Simulation summary

Crystal, Space group, Case, Functional, Volume [Å³ per atom], lab value
Cs2Co2O5, Cmce, -, r²SCAN, 20.6, -
tetragonal FeV2O4, -, -, r²SCAN, 10.5, FeV2O4 (Fd-3m): volume = 10.79 Å³/atom (diffraction)
Ti6AlGe, P-6m2, -, r²SCAN, 16.2, -
Ba2Ca3Sb3, P63/mcm, -, GGA-PBE, 37.3, -
MgPdHg, P-3m1, -, r²SCAN, 17.6, -
Ra3FeO5, Ibam, -, r²SCAN, 18.8, -
Sc3Fe4AlGe, I2_12_12_1, -, r²SCAN, 15.5, -
ScMnB4, Cmmm, -, r²SCAN, 8.8, -
Rb2LiGaF6, P-6m2, -, r²SCAN, 14.9, Rb2LiGaF6 (R-3m): volume = 14.17 Å³/atom (diffraction)
Yb2ZnPb, Fm-3m, no spin, r²SCAN, 25.7, -
ThCuGa, P6_3/mmc, -, r²SCAN, 21.1, -
ThCuSi, P6_3/mmc, -, r²SCAN, 20.2, -